Simulation summary

compound, space group, observed, theory, remark, result
ordered Hf0.5Zr1.5C, #164, -, r²SCAN, -, max. atomic moment 0.06 Bohr magnetons; saturation magnetization 0.00 T; abs((N_↑ − N_↓)/(N_↑ + N_↓)) at EF 0.00 %; min(E_non-FM) − EFM -5 meV per magnetic atom
Fe2Pd5, #15, -, r²SCAN, -, max. atomic moment 3.48 Bohr magnetons; saturation magnetization 0.96 T; abs((N_↑ − N_↓)/(N_↑ + N_↓)) at EF 66 %; min(E_non-FM) − EFM 47 meV per magnetic atom
BaLaSi2, #63, -, r²SCAN, -, max. atomic moment 0.08 Bohr magnetons; saturation magnetization 0.00 T; abs((N_↑ − N_↓)/(N_↑ + N_↓)) at EF 0.00 %
MnTi3Se6, #148, -, r²SCAN, -, max. atomic moment 4.19 Bohr magnetons; saturation magnetization 0.17 T; min(E_non-FM) − EFM 36 meV per magnetic atom
TiVN2, #166, -, r²SCAN, -, max. atomic moment 1.40 Bohr magnetons; saturation magnetization 0.00 T; abs((N_↑ − N_↓)/(N_↑ + N_↓)) at EF 0.00 %; min(E_non-FM) − EFM -197 meV per magnetic atom
ilmenite NiTiO3, -, "ordered moment = 2.25 μB (powder, for Ni, neutron diffraction), saturation moment per atom = 0.446 μB (in a saturating field, 1.5 K, pulsed-field magnetisation)", r²SCAN, -, max. atomic moment 1.62 Bohr magnetons; saturation magnetization 0.00 T; min(E_non-FM) − EFM -5 meV per magnetic atom
Heusler Co2HfAl, -, saturation moment per atom = 0.205 μB, r²SCAN, -, max. atomic moment 1.17 Bohr magnetons; saturation magnetization 0.00 T; abs((N_↑ − N_↓)/(N_↑ + N_↓)) at EF 0.00 %; min(E_non-FM) − EFM -37 meV per magnetic atom
RbLiMnTe2, #119, -, r2SCAN+rVV10, -, max. atomic moment 4.31 Bohr magnetons; saturation magnetization 0.00 T; min(E_non-FM) − EFM -85 meV per magnetic atom
NbV3O8, Cm, -, r2SCAN+U, -, max. atomic moment 1.38 Bohr magnetons; saturation magnetization 0.00 T; min(E_non-FM) − EFM -2 meV per magnetic atom
Cs2TlRuF6, #225, -, r²SCAN, the magnetic order is undecided, max. atomic moment 0.64 Bohr magnetons; saturation magnetization 0.06 T; min(E_non-FM) − EFM 0.0 meV per magnetic atom
hexagonal Laves phase MgCo2, -, -, r²SCAN, -, max. atomic moment 1.87 Bohr magnetons; saturation magnetization 0.94 T; min(E_non-FM) − EFM 67 meV per magnetic atom
La2NiN3, Immm, -, r²SCAN, -, max. atomic moment 0.41 Bohr magnetons; saturation magnetization 0.13 T; abs((N_↑ − N_↓)/(N_↑ + N_↓)) at EF 82 %; min(E_non-FM) − EFM 11 meV per magnetic atom
Ti5CuGa3, P63/mcm, -, r²SCAN, the magnetic order is undecided, max. atomic moment 0.52 Bohr magnetons; saturation magnetization 0.00 T; abs((N_↑ − N_↓)/(N_↑ + N_↓)) at EF 0.00 %; min(E_non-FM) − EFM -2 meV per magnetic atom
Ti2VO5, Cmcm, -, r2SCAN+U, -, max. atomic moment 1.78 Bohr magnetons
ScMn6Sn4Ge2, #191, -, r²SCAN, -, max. atomic moment 3.41 Bohr magnetons; saturation magnetization 0.00 T; abs((N_↑ − N_↓)/(N_↑ + N_↓)) at EF 0.00 %; min(E_non-FM) − EFM -17 meV per magnetic atom
Mn6SbO12, #148, -, r²SCAN, -, max. atomic moment 3.27 Bohr magnetons; saturation magnetization 0.00 T; abs((N_↑ − N_↓)/(N_↑ + N_↓)) at EF 0.00 %; min(E_non-FM) − EFM -10 meV per magnetic atom
BaCo2N2, #140, -, r²SCAN, the magnetic order is undecided, max. atomic moment 0.53 Bohr magnetons; saturation magnetization 0.00 T; abs((N_↑ − N_↓)/(N_↑ + N_↓)) at EF 0.00 %; min(E_non-FM) − EFM -1 meV per magnetic atom
tetragonal Fe3B, #82, "saturation magnetisation = 1.61 T (tetragonal, 298 K)", r²SCAN, -, max. atomic moment 2.65 Bohr magnetons; saturation magnetization 2.16 T; min(E_non-FM) − EFM 126 meV per magnetic atom
CrTiVSe4, Cm, -, r²SCAN, -, max. atomic moment 2.83 Bohr magnetons; saturation magnetization 0.00 T; min(E_non-FM) − EFM -21 meV per magnetic atom
Sc2Zr3N4, #164, -, r²SCAN, -, max. atomic moment 0.11 Bohr magnetons; saturation magnetization 0.00 T; abs((N_↑ − N_↓)/(N_↑ + N_↓)) at EF 0.00 %; min(E_non-FM) − EFM -27.3 meV per magnetic atom
CdMnSn2O6, R3, -, r²SCAN, -, max. atomic moment 4.18 Bohr magnetons; saturation magnetization 0.00 T; min(E_non-FM) − EFM -3 meV per magnetic atom
Ni3Mo2O8(TeO3), C2/m, -, r2SCAN+U, -, max. atomic moment 1.70 Bohr magnetons; saturation magnetization 0.00 T; min(E_non-FM) − EFM -2 meV per magnetic atom
Fe2TiO5, Cmcm, -, r2SCAN+U, -, max. atomic moment 3.90 Bohr magnetons; saturation magnetization 0.00 T; min(E_non-FM) − EFM -116 meV per magnetic atom
Hf6Co16Si7, #225, -, r²SCAN, -, max. atomic moment 1.13 Bohr magnetons; saturation magnetization 0.00 T; abs((N_↑ − N_↓)/(N_↑ + N_↓)) at EF 0.00 %; min(E_non-FM) − EFM -25 meV per magnetic atom
hexagonal FeInO3, P63/mmc, -, r²SCAN, -, max. atomic moment 3.69 Bohr magnetons; saturation magnetization 0.00 T; min(E_non-FM) − EFM -272 meV per magnetic atom
CeFe2Al8, #55, -, r²SCAN, -, max. atomic moment 1.67 Bohr magnetons; saturation magnetization 0.00 T; abs((N_↑ − N_↓)/(N_↑ + N_↓)) at EF 0.00 %
Y2CoSi2, #12, -, r²SCAN, the magnetic order is undecided, max. atomic moment 0.95 Bohr magnetons; saturation magnetization 0.16 T; abs((N_↑ − N_↓)/(N_↑ + N_↓)) at EF 27 %; min(E_non-FM) − EFM 5 meV per magnetic atom
Ni2FeSbO6, #146, -, r2SCAN+U, -, max. atomic moment 3.92 Bohr magnetons; saturation magnetization 0.11 T; min(E_non-FM) − EFM -61 meV per magnetic atom
Mn2CoGe, #44, "Mn2CoGe (F-43m): saturation moment per atom = 0.7475 μB (polycrystal, 5 K, SQUID)", r²SCAN, -, max. atomic moment 3.50 Bohr magnetons; saturation magnetization 0.00 T; abs((N_↑ − N_↓)/(N_↑ + N_↓)) at EF 0.00 %; min(E_non-FM) − EFM -43 meV per magnetic atom
ScCrOTe2, #2, -, r²SCAN, the magnetic order is undecided, max. atomic moment 2.65 Bohr magnetons; saturation magnetization 0.32 T; min(E_non-FM) − EFM 3 meV per magnetic atom
Y3Co4, #12, -, r²SCAN, -, max. atomic moment 1.84 Bohr magnetons; saturation magnetization 0.00 T; abs((N_↑ − N_↓)/(N_↑ + N_↓)) at EF 0.00 %; min(E_non-FM) − EFM -10 meV per magnetic atom
CaW2O6, #62, -, r2SCANh, the magnetic order is undecided, max. atomic moment 0.24 Bohr magnetons; saturation magnetization 0.11 T; min(E_non-FM) − EFM 5 meV per magnetic atom